rock-salt TiN (Fm-3m)
functional: r2SCAN, at 300 K with vibrations
average volume per atom: 9.6 Å³ per atom
experiment: volume = 9.51 Å³/atom (diffraction)

K2Hg(CN)4 (Fd-3m)
functional: BEEF-vdW
isotropic shear modulus: 2.45 GPa
Young's modulus (isotropic average): 7.00 GPa
polycrystalline Poisson's ratio ν: 0.429
C11: 20.6 GPa
C12: 14.2 GPa
C13: 14.2 GPa

Th3P4-type Nd3Te4
functional: rVV10
unit-cell parameter a: 9.648 Å
experiment: a = 9.43 Å (diffraction)

spinel ZnFe2O4 (Fd-3m)
functional: BLYP
isotropic shear modulus: 58.0 GPa
Young's modulus (isotropic average): 153 GPa
polycrystalline Poisson's ratio ν: 0.322
C11: 195 GPa
C12: 118 GPa
C13: 118 GPa
experiment: shear modulus = 62.5 GPa (single crystal, Hill average of ultrasonic elastic constants of Watanabe et al.), C11 = 250.5 GPa (ultrasonic phase comparison), C12 = 140.8 GPa (single crystal, ultrasonic)